Calculated properties

| formula | symmetry | case | theory | remark | result | measured |
|---|---|---|---|---|---|---|
| NaBe3MnF9 | P-6c2 | - | PBE+U | - | volume 13 Å³ per atom | - |
| rutile niobium(IV) oxide | - | at 8 GPa | PBEsol | - | density of states within about 0.2 eV of the Fermi level 0.473 states/eV per atom | - |
| LaAlTa2S8 | Cm | -3% biaxial strain in the (001) plane | r²SCAN | doubtful: it includes the strain energy of another functional's geometry | energy relative to the unstrained cell 9.497 meV/atom | - |
| VTiHf2O8 | Cm, #8 | +2% biaxial strain in the (100) plane | PBEsol | - | largest spin moment on one atom 0.716 μB; energy relative to the unstrained cell 8.110 meV/atom; mean in-plane stress, positive in tension 4.937 GPa | - |
| Mg3FeS8 | R-3, #148 | - | MACE-MPA-0 (machine-learned potential) | - | elastic constant C44 43.08 GPa; Poisson's ratio (Hill average) 0.251; longitudinal speed of sound in a polycrystal 6.441 km/s; transverse speed of sound in a polycrystal 3.716 km/s; elastic Debye temperature 471.4 K | - |
| MnMoP2 | P-3m1, #164 | - | PET-OMat-S (machine-learned potential) | - | lowest optical phonon at the zone centre (negative if imaginary) 177.4 cm⁻¹ | - |
| CoTa | P-6m2, #187 | - | PBEsol | - | volume 14 Å³ per atom | - |
| BiS2 | P-3m1 | - | LDA | doubtful: it includes the strain energy of another functional's geometry | formation energy -0.2 eV per atom | - |
| SnZrS2Se2 | - | 2D form, +2% uniaxial strain along a shortest lattice vector, other dimensions held | HSE03 | - | theoretical smallest direct gap 0.968 eV | - |
| HfAl2PbO6 | I-42m, #121 | - | PBEsol | - | theoretical smallest direct gap 3.234 eV | - |
| TiNbO4 | Pc, #7 | - | PBE | - | net magnetic moment 0.2 μB per atom | - |
| GeZnO2 | P3m1, #156 | - | revPBE | - | volume 15 Å³ per atom | - |
| ordered Ge0.5Sn0.5Se2 | - | 2D form | PBEsol | - | ionization potential 5.7 eV | - |
| MgCoO2 | Pmn21 | - | PBEsol+U | not the ground state | net magnetic moment 0.7 μB per atom | - |
| 1T-SnSSe | - | -0.8% biaxial strain in the (0001) plane | PBEsol | - | theoretical smallest direct gap 1.273 eV | - |
| α-nickel sulphide | - | -2.4% biaxial strain in the (0001) plane | PBEsol | - | strain normal to the (0001) plane 2.627 % | - |
| FeB-type NiY | - | -1.6% biaxial strain in the (001) plane | PBE | - | theoretical band gap 0.0 eV | - |
| SnCdSb2 | P3m1, #156 | +2% uniaxial strain along [0001] | PBEsol | - | density of states within about 0.2 eV of the Fermi level 0.289 states/eV per atom; energy relative to the unstrained cell 1.764 meV/atom; uniaxial stress, positive in tension 1.137 GPa | - |
| NbLaBa2O6 | C2/m, #12 | -1.6% biaxial strain in the (010) plane | r²SCAN | - | longest distance from La to its first shell of neighbours 2.385 Å; strain normal to the (010) plane 1.440 % | - |
| rock-salt strontium monoselenide | - | at 1 GPa | r²SCAN | - | volume 30 Å³ per atom | SrSe (Fm-3m) at ambient pressure: volume = 30.23 Å³/atom (diffraction) |
| zinc-blende gallium mononitride | - | +1.5% biaxial strain in the (001) plane | PBE | - | static dielectric constant 11 | unstrained GaN (zincblende, F-43m): static permittivity = 9.4 (300 K) |
| MoNb5N6 | Amm2, #38 | +2% uniaxial strain along [010], other dimensions held | rev-vdW-DF2 | - | density of states within about 0.4 eV of the Fermi level 0.240 states/eV per atom | - |
| HfSn2GeO8 | Cmm2 | +1.5% uniaxial strain along [100] | LDA | - | lattice constant a 6.677 Å; lattice constant b 6.618 Å; lattice constant c 6.188 Å; density 7.488 g/cm³; mean distance to the nearest neighbour 1.967 Å; shortest distance from Ge to its first shell of neighbours 1.900 Å | - |
| silicon(IV) oxide (SiO2) | P6_222, #180 | -2.4% uniaxial strain along [1-100] | PBEsol | - | energy relative to the unstrained cell 3.180 meV/atom; uniaxial stress, positive in tension -2.819 GPa | - |